{"formula": "Ir3Cu2", "sg": "R-3m", "xc": "r2SCAN", "calculated energy gap [eV]": 0.00}
{"formula": "AgCu2Bi4", "sg": "R-3m", "xc": "mBEEF", "N(E) within ~0.2 eV of E_F [states/eV per atom]": 0.454}
{"formula": "6H-SiC", "sg": "P63mc", "xc": "r2SCAN0", "calculated energy gap [eV]": 3.94, "measured": "band gap 3.0 eV (6H, UV-Vis-NIR transmission)"}
{"formula": "PuTl3", "sg": "Pm-3m", "case": "+3% biaxial strain in the (111) plane", "xc": "PBEsol", "remark": "doubtful", "E_strain [meV/atom]": 15.10}
{"formula": "ScAg2O4", "sg": "I41/a", "xc": "mBEEF", "remark": "doubtful: the average over energy may be far from the value at the Fermi level itself, and can even change the other way", "N(E) within ~0.4 eV of E_F [states/eV per atom]": 0.513}
{"formula": "Sn2Si4C3Ge3", "sg": "Pmm2", "case": "-1% biaxial strain in the (010) plane", "xc": "r2SCAN", "d_max from Sn to its first coordination shell [Å]": 2.238, "ε_zz (z normal to the (010) plane) [%]": 0.591}
{"formula": "Mg3NbIr4", "sg": "Cmmm", "xc": "HSE06", "N(E) within ~0.4 eV of E_F [states/eV per atom]": 0.232}
{"formula": "ReMo2Te6", "sg": "C2/m", "xc": "rVV10+SOC", "N(E) within ~0.2 eV of E_F [states/eV per atom]": 0.586}
{"formula": "FeCoPd4Ni5", "sg": "Cm", "case": "-1.5% biaxial strain in the (001) plane", "xc": "PBEsol", "d_max from Co to its first coordination shell [Å]": 2.613, "ε_zz (z normal to the (001) plane) [%]": 1.656}
{"formula": "Hf2Fe7", "sg": "C2/m", "case": "+1.12% shear strain between [100] and [010]", "xc": "r2SCAN", "average nearest-neighbour interatomic distance [Å]": 2.518, "minimum first-shell distance around Fe [Å]": 2.402, "d_max from Fe to its first coordination shell [Å]": 2.871}
{"formula": "MgO2", "sg": "Pa-3", "xc": "PBEsol", "calculated energy gap [eV]": 3.87, "measured": "MgO2 (Pa-3): optical gap 4.41 eV (nanostructure, UV-Vis absorption)"}
{"formula": "Sr2In2O2S3", "sg": "C2/m", "xc": "r2SCAN", "theoretical density [g/cm^3]": 4.645, "average nearest-neighbour interatomic distance [Å]": 2.346, "lattice parameter along the a axis [Å]": 12.64, "unit cell dimension b [Å]": 3.902, "unit cell dimension c [Å]": 9.425, "β (conventional cell) [degrees]": 124.9}